We ran DFT (PBEsol) on MgFe2O4 in I41/amd and found that its calculated electronic gap between occupied and empty levels is 0.000 eV.

When TaN in P-62m is calculated with PET-MAD-S 1.6 (machine-learned potential), the volume per atom is 11.5 Å³ per atom. Experiment gives it a volume of 11.34 Å³/atom (diffraction).

We ran DFT (PBE) on the (10-10) face of TiMoN₂ in P-3m1 (4.9 Å film) and found that its vacuum work function is 4.02 eV.

We ran DFT (PBEsol) on the (110) face of B2 IrAl in Pm-3m (12.7 Å film) and found that its mean NN distance is 2.536 Å, its slab thickness d between the centres of the outermost atoms is 10.83 Å and its shortest interatomic distance is 2.480 Å.

We ran DFT (PBE) on rock-salt RbBr in Fm-3m and found that its ΔEf is -1.85 eV/atom. Experiment gives it a formation enthalpy of -389.2 kJ/mol (298 K, thermochemical table).

When a Pt_Au center in β-Ti₃Au in Pm-3n (1 in 8) is calculated with WC (remark: doubtful: it includes the strain energy of another functional's geometry), the substitution energy is -1.14 eV.

When α-CsHF2 in I4/mcm is calculated with DFT (PBEsol), the cell parameter a is 6.111 Å and the cell parameter along the c axis is 7.692 Å. Experimentally, it has a = 6.14, c = 7.84 Å (α, 313 K).

We ran DFT (PBE) on an Au_Rh center in RhPt₂ in P-3m1 (under +1.5% of biaxial strain in the (0001) plane ({111} on the underlying cubic axes), 1 in 9) and found that its substitution energy is 0.45 eV.

We ran SevenNet-l3i5+D3(BJ) (machine-learned potential) on an atomically thin sheet of LuNbS₆ in Pm (1 layer) and found that its ΔEf is -1.07 eV/atom.

When the (11-20) face of 2H delafossite CuAlO₂ (5.7 Å film) is calculated with DFT (PBEsol), the mean NN distance is 1.817 Å, the slab thickness d between the centres of the outermost atoms is 4.435 Å and the shortest interatomic distance is 1.772 Å.

We ran SevenNet-0 (machine-learned potential) on a neutral C vacancy in Nb2SC MAX phase in P63/mmc (32-atom cell, from the pure elements) and found that its energy of formation is 1.04 eV.

When WNbGeSi₃ in Pm is calculated with DFT (PBE), the density of electronic states g(E) within roughly 0.4 eV on either side of the Fermi level is 0.258 states/eV per atom.

We ran DFT (PBEsol) on the (11-20) face of CSi₇ in P3m1 (5.4 Å film) and found that its vacuum work function is 4.98 eV.

We ran DFT (PBEsol) on the (100) surface of ZrSiSe in P4/nmm (9.0 Å film) and found that its E_surf is 1.76 J/m2.

When a (110) film of AgGaS2 (about 8 Å thick (on the ordered crystal's own axes), with Te for the outermost S) is calculated with HSE06 hybrid DFT, the calculated lowest direct bandgap is 2.617 eV.

We ran r2SCAN meta-GGA on Cd₃AgHg₁₁Te₁₅ in C2 and found that its cell parameter a is 6.552 Å, its unit cell dimension b is 32.75 Å and its cell parameter along the c axis is 10.34 Å.

We ran DFT (PBEsol) on the (110) face of GeSiO₄ in I4₁md (6.5 Å film) and found that its E_surf is 1.13 J/m2.

When the (110) surface of B2 FeRh in Pm-3m (10.5 Å film) is calculated with r2SCAN meta-GGA, the density of electronic states g(E) within roughly 0.2 eV on either side of the Fermi level is 0.570 states/eV per atom, the spin polarization near the Fermi level is -69.87 % and the maximum site-projected spin moment is 3.405 μB.

When the (110) face of CdIn in P4/nmm (4.5 Å film) is calculated with LDA (VWN) (remark: doubtful: it includes the strain energy of another functional's geometry), the E_surf is 0.71 J/m2.

We ran PET-OMAD-S (machine-learned potential) on the (100) face of LaCu₂Si₂ in I4/mmm (6.2 Å film) and found that its E_surf is 1.36 J/m2.

When a Vac_F⁰ center (1-fold site) in BiF₅ in I4/m (24-atom cell) is calculated with PBE+D3(BJ), the total spin magnetic moment of the cell is 1 μB and the maximum site-projected spin moment is 0.258 μB.

We ran DFT (PBE) on a N_O center (site 4 of 4) in BaPbTi₂O₆ in Pmm2 (16.7% N) and found that its total spin magnetic moment of the cell is 1 μB and its maximum site-projected spin moment is 0.278 μB.

When K₂Na₃Ag₃Se₄ in Cm is calculated with DFT (PBE), the ΔEf is -0.75 eV/atom.

We ran PET-OMat-S (machine-learned potential) on a neutral Ta vacancy (site 1 of 3) in Ta5MoN6 in P-31m (36-atom cell, from the pure elements) and found that its energy of formation is 1.74 eV.

When the (001) face of tetragonal BaWO₄ (12.9 Å film) is calculated with HSE06@PBE, the CBM depth below vacuum is 1.87 eV.

We ran DFT (PBEsol) on a Vac_Ga⁰ center (site 2 of 2) in GaAlN₂ in P3m1 (32-atom cell, from the pure elements) (remark: doubtful: it includes the strain energy of another functional's geometry) and found that its energy of formation is 7.35 eV.

We ran MACE-MPA-0 (machine-learned potential) on Ru3Ag in P4/mmm and found that its single-crystal elastic constant C44 is 83.28 GPa, its ν (Hill average) is 0.288, its polycrystalline P-wave velocity is 5.066 km s⁻¹, its shear sound speed (polycrystalline) is 2.765 km s⁻¹ and its Debye temperature derived from elastic moduli is 373.8 K.

We ran DFT (PBEsol) on SnGeSi in P3m1 and found that its density of electronic states g(E) within roughly 0.4 eV on either side of the Fermi level is 0.088 states/eV per atom.

We ran HSE06@PBE on the (11-20) face of layered hexagonal AlN (9.9 Å film) and found that its calculated bandgap is 3.22 eV. In the lab, bulk AlN (wurtzite, P63mc) shows a band gap of 6.2 eV (298 K).

We ran DFT (PBEsol) on neutral vanadium on the niobium site (site 2 of 2) in Nb₄VSe₈ in P6₃/mmc (26-atom cell) and found that its mean outward NN displacement Δr around the defect is -0.069 Å and its maximum atomic displacement in the host lattice is 0.070 Å.

We ran MACE-MPA-0 (machine-learned potential) on the (001) face of B27 TiSi (5.0 Å film) and found that its E_surf is 2.28 J/m2.

We ran DFT (PBEsol) on a Sc_Zr center in HfZrO₄ in P2₁ (1 in 4) (remark: doubtful) and found that its total spin magnetic moment of the cell is 0.218 μB and its maximum site-projected spin moment is 0.031 μB.